{"formula": "Ti3Zn2Cd", "sg": "Cmmm, orthorhombic", "xc": "MACE-MPA-0 (machine-learned potential)", "mean atomic volume [Å3/atom]": 16.6}
{"formula": "Ba2GeTe4", "sg": "P21/m, monoclinic", "xc": "DFT-r2SCAN", "mean atomic volume [Å3/atom]": 38.9}
{"formula": "SnGe7C4", "sg": "P3m1", "case": "+1% uniaxial strain along [11-20]", "xc": "PET-MAD-S 1.6 (machine-learned potential)", "mean atomic volume [Å3/atom]": 16.0}
{"formula": "ordered YIn0.5Ga0.5N2", "sg": "Amm2, orthorhombic", "xc": "PET-MAD-S 1.6+D3(BJ) (machine-learned potential)", "mean atomic volume [Å3/atom]": 15.6}
{"formula": "CrAlGa3", "sg": "R-3m, rhombohedral", "xc": "DFT-HSE06", "mean atomic volume [Å3/atom]": 17.6}
{"formula": "Ag9Li", "sg": "P4/mmm", "xc": "DFT-HSE06", "remark": "doubtful: it relaxed to a cell whose proportions differ from the given one's by over 8%", "mean atomic volume [Å3/atom]": 17.4}
{"formula": "Pt2CuAl", "sg": "P4/mmm, tetragonal", "xc": "optB88-vdW", "mean atomic volume [Å3/atom]": 14.2}
{"formula": "AgIn3Sb2Te2", "sg": "P-4m2, tetragonal", "case": "biaxially strained by +2% in the (001) plane", "xc": "PET-OMAD-S+D3(BJ) (machine-learned potential)", "mean atomic volume [Å3/atom]": 33.0}
{"formula": "Cd6Te5Se", "sg": "Cm, monoclinic", "xc": "DFT-PBEsol", "mean atomic volume [Å3/atom]": 33.1}
{"formula": "YPb2", "sg": "Cmcm, orthorhombic", "xc": "DFT-r2SCAN", "mean atomic volume [Å3/atom]": 28.5, "experiment": "volume 27.77 Å³/atom (diffraction)"}
{"formula": "Cu2SnS3", "sg": "Imm2, orthorhombic", "xc": "DFT-r2SCAN", "mean atomic volume [Å3/atom]": 20.0, "experiment": "Cu2SnS3 (Cc): volume 20.06 Å³/atom (293 K, diffraction)"}
{"formula": "Sc2ZrCo3", "sg": "P4/mmm, tetragonal", "xc": "HSEsol", "mean atomic volume [Å3/atom]": 15.9}
{"formula": "FeCo4", "sg": "R-3m, rhombohedral", "xc": "DFT-HSE06", "mean atomic volume [Å3/atom]": 11.9}
{"formula": "BaMgBiF", "sg": "P4/nmm, tetragonal", "xc": "WC", "mean atomic volume [Å3/atom]": 26.2}
{"formula": "Be5Pt", "sg": "F-43m, cubic", "case": "biaxially strained by -1.2% in the (001) plane", "xc": "PET-OMat-S (machine-learned potential)", "mean atomic volume [Å3/atom]": 8.7}
{"formula": "Th2N2Se", "sg": "P-3m1, trigonal", "case": "uniaxially strained by -1% along [1-100]", "xc": "DFT-r2SCAN", "mean atomic volume [Å3/atom]": 20.3}
{"formula": "In4N3As", "sg": "P3m1, trigonal", "case": "uniaxially strained by -3.6% along [0001]", "xc": "DFT-r2SCAN", "mean atomic volume [Å3/atom]": 18.0}
{"formula": "BaSr2Mg2O5", "sg": "C2/m, monoclinic", "xc": "TM", "mean atomic volume [Å3/atom]": 14.8}
{"formula": "Cu2CdSnSSe3", "sg": "Cm, monoclinic", "case": "uniaxially strained by +1% along [010]", "xc": "r2SCAN+rVV10", "mean atomic volume [Å3/atom]": 23.4}
{"formula": "Ti5NbRh2", "sg": "P-4m2, tetragonal", "xc": "DFT-PBEsol", "mean atomic volume [Å3/atom]": 15.5}
{"formula": "Mn2PtPd", "sg": "P4/mmm, tetragonal", "xc": "SevenNet-0 (machine-learned potential)", "remark": "not the ground state", "mean atomic volume [Å3/atom]": 15.2}
{"formula": "ordered Ge0.5Si0.5O2", "sg": "Cmmm, orthorhombic", "case": "biaxially strained by +0.8% in the (010) plane", "xc": "DFT-PBEsol", "mean atomic volume [Å3/atom]": 8.7}
{"formula": "LiCuZnSnS2Se2", "sg": "P1, triclinic", "xc": "ωB97X", "remark": "doubtful: the cell isn't fully relaxed", "mean atomic volume [Å3/atom]": 22.3}
{"formula": "ordered Ge0.5SiSn0.5PbC2", "sg": "P1, triclinic", "xc": "DFT-PBEsol", "mean atomic volume [Å3/atom]": 16.0}